Computed values

Crystal, Symmetry, System, Theory, Remark, Result, measured
Ti6NbAl5, P2/m, -, PBEsol, -, density of states within about 0.4 eV of the Fermi level 0.837 states/eV per atom, -
MnGaGe, P4/nmm, +1.2% biaxial strain parallel to (001), PBEsol, -, strain normal to the (001) plane -0.651 %, -
TiTa2C, Cmmm, -, r²SCAN, -, calculated band gap 0.00 eV, -
W3Ag2Ni, P4/mmm, -, HSE06, -, lowest optical phonon at the zone centre (negative if imaginary) 60.60 cm⁻¹, -
HfZrTi2Fe2Ru2, P-4m2, -, r2SCAN-L, doubtful: it includes the strain energy of another functional's geometry, energy of formation -0.46 eV per atom, -
FePtPdNi, Pmm2, -2.4% biaxial strain in the (100) plane, PBEsol, -, calculated band gap 0.00 eV, -
Pb3GeS2SeTe, I4mm, -, PET-MAD-S 1.6 (machine-learned potential), -, energy of formation -0.47 eV per atom, -
W2TiS5Te, Cm, -, GFN1-xTB (tight binding), doubtful: it relaxed to a cell whose proportions differ from the given one's by over 8%, volume 17.2 Å³ per atom, -
PbO2, Pnma, -, r²SCAN, -, volume 13.4 Å³ per atom, PbO2 (P42/mnm): volume = 13.87 Å³/atom (diffraction)
InGaAl3P5, R3m, +3.6% biaxial strain in the (0001) plane, LDA, -, hole mass (harmonic mean over directions) 0.270 m_e, -
Ti3Pt, Pm-3n, -, SevenNet-l3i5 (machine-learned potential), -, shear modulus (Hill average) 40.88 GPa; Young's modulus (Hill average) 113.0 GPa; elastic constant C11 235.3 GPa; elastic constant C12 121.4 GPa; elastic constant C44 32.68 GPa; Poisson's ratio (Hill average) 0.382, -
ZnRhSi2, P4/nmm, -, HSE06, -, volume 14.5 Å³ per atom, -